DFT results

We ran MACE-MPA-0 (machine-learned potential) on Sc2HfInC (P4/mmm) (+1.5% uniaxial strain along [110], other dimensions held) and found that its lowest optical phonon at the zone centre (negative if imaginary) is 77.47 cm⁻¹.
We ran r²SCANh on K2AlF5 (P4/mmm) and found that its computed smallest direct gap is 8.518 eV.
We ran hybrid DFT (HSE06) on ordered Mg0.4Zn0.6Se (R3m) (in the unit cell of Mg2Zn3S5) and found that its computed smallest direct gap is 3.322 eV.
We ran DFT (r2SCAN) on MgPdInSn (P3m1) and found that its resistivity from phonons at 300 K (in the basal plane) is 12.61 μΩ cm, its resistivity from phonons at 300 K (along c) is 18.64 μΩ cm, its electron-phonon coupling constant λ is 0.411 and its electrons' mean free path at 300 K is 10.83 nm.
We ran MS-PBEl on ScAlIn (F-43m) and found that its density of states within about 0.2 eV of the Fermi level is 0.656 states/eV per atom and its mean Fermi velocity is 4.450 10⁵ m/s.
When TiMnRhSn (F-43m) is calculated with DFT-PBEsol (remark: without LO-TO splitting), the highest zone-center phonon frequency is 243 cm-1.
When HfTiMnAu (P4mm) is calculated with DFT-PBEsol, the lowest optical phonon at the zone centre (negative if imaginary) is 77.75 cm⁻¹.
We ran DFT (r2SCAN) on V2WIn (P4/mmm) and found that its elastic constant C13 is 125.2 GPa, its elastic constant C33 is 234.3 GPa, its elastic constant C44 is 109.9 GPa, its Poisson's ratio (Hill average) is 0.288, its longitudinal speed of sound in a polycrystal is 5.145 km/s and its transverse speed of sound in a polycrystal is 2.808 km/s.
We ran DFT (r2SCAN) on BaTiMnP2O (Pmmm) and found that its net magnetic moment is 0.58 μB/atom.
We ran GLLB-SC on Bi4Sb2S3 (P-3m1) (+0.75% (0001) biaxial strain) (remark: doubtful: the k-points may have missed a band edge, or a crossing of bands) and found that its computed smallest direct gap is 1.171 eV.
When HfPtPdCu (I-4m2) (+2.4% (001) biaxial strain) is calculated with DFT-PBEsol, the volume is 15.4 Å³/atom.
As measured, SiO2 (phase not stated) has a band gap of 9.0 eV (indirect). When low cristobalite (SiO2) is calculated with BEEF-vdW, the computed band gap is 5.60 eV.
We ran optB88-vdW on MnFeInGa (Pmmm) and found that its formation energy is 0.16 eV/atom.
We ran HISS+SOC on Ti3CN2 (P-3m1) and found that its density of states within about 0.2 eV of the Fermi level is 0.301 states/eV per atom.
We ran DFT-PBEsol on SrAl (Cmcm) and found that its density of states within about 0.2 eV of the Fermi level is 0.943 states/eV per atom, its mean Fermi velocity is 3.042 10⁵ m/s, its Drude plasma energy (mean over directions) is 2.876 eV and its resistivity times mean free path, ρλ (mean over directions) is 23.18 10⁻¹⁶ Ω m².
When GaCu3 (Pm-3m) is calculated with mBEEF, the density of states within about 0.2 eV of the Fermi level is 0.278 states/eV per atom and the mean Fermi velocity is 11.38 10⁵ m/s.
We ran mBJ on Be2TeO (Cmmm) and found that its computed band gap is 0.85 eV.
We ran DFT (r2SCAN) on Ga6PNSb4 (C222) and found that its density of states within about 0.4 eV of the Fermi level is 0.151 states/eV per atom, its highest zone-centre vibration of the computed cell is 440.1 cm⁻¹ and its energy of mixing from Ga3NSb2 and Ga3PSb2 in the I-4m2 structure is -19.98 meV/atom.
In the lab, GaSe0.5S0.5 (alloy, P63/mmc) shows an electron mobility of 80 cm²/(V s) (1.5e+12 carriers per cm³, 295 K, Hall mobility, Hall effect). We ran PBEsol on HSE06 bands + SOC on ordered GaSe0.5S0.5 (R3m) (+2% (0001) biaxial strain) and found that its electron mobility at 300 K (mean over directions) is 592.6 cm²/(V s), its electron mobility at 300 K (in the strained plane, on average) is 590.6 cm²/(V s), its electron mobility at 300 K (normal to the strained plane) is 596.5 cm²/(V s), its hole mobility at 300 K (mean over directions) is 90.64 cm²/(V s), its hole mobility at 300 K (in the strained plane, on average) is 34.35 cm²/(V s) and its hole mobility at 300 K (normal to the strained plane) is 203.2 cm²/(V s).
Experiment gives unstrained ZnV2O6 (C2/m) a band gap of 2.09 eV (powder, diffuse reflectance). We ran B3LYP on ZnV2O6 (C2) (+1.5% biaxial strain in (100), no Poisson relaxation) and found that its computed band gap is 4.36 eV.
We ran PET-OMat-S (machine-learned potential) on PbSiGe2 (C2/m) (+2% uniaxial deformation along [010]) (remark: without LO-TO splitting) and found that its highest zone-center phonon frequency is 347 cm-1.
We ran DFT (r2SCAN) on Ti2NbN3 (I4/mmm) and found that its bulk modulus is 304 GPa.
We ran MACE-MPA-0 (machine-learned potential) on ZrNbCO (P4/mmm) and found that its lowest optical phonon at the zone centre (negative if imaginary) is 138.5 cm⁻¹.
When BaMg2SbBi (P3m1) is calculated with TM, the hole mass (harmonic mean over directions) is 0.203 m_e.
When ScNbC2 (R-3m) is calculated with AM05, the computed band gap is 0.00 eV.
We ran HISS on Ir6Zn3ZrAl2 (Immm) (+0.75% (100) biaxial strain) and found that its volume is 14.1 Å³/atom.
When ordered Mg0.5Zn0.5SiAs2 (Pc) is calculated with DFT (r2SCAN) (remark: without LO-TO splitting), the highest zone-center phonon frequency is 406 cm-1.
When RbMgAgTe2 (I-4m2) (+1% uniaxial deformation along [001]) is calculated with QSGW, the computed band gap is 3.11 eV.
When ordered In0.4Al0.6As0.6P0.4 (Imm2) (at 8 gigapascals) is calculated with hybrid DFT (HSE06), the computed smallest direct gap is 1.836 eV.
We ran DFT (r2SCAN) on PbCd5Te2S4 (P1) and found that its mean electron effective mass is 0.25 m_e.
We ran DFT (r2SCAN) on Ag3NbSe3Te (R3m) and found that its volume is 30.5 Å³/atom.
When In4N2PAs (P3m1) is calculated with PET-OMat-S (machine-learned potential) (remark: without LO-TO splitting), the highest zone-center phonon frequency is 483 cm-1.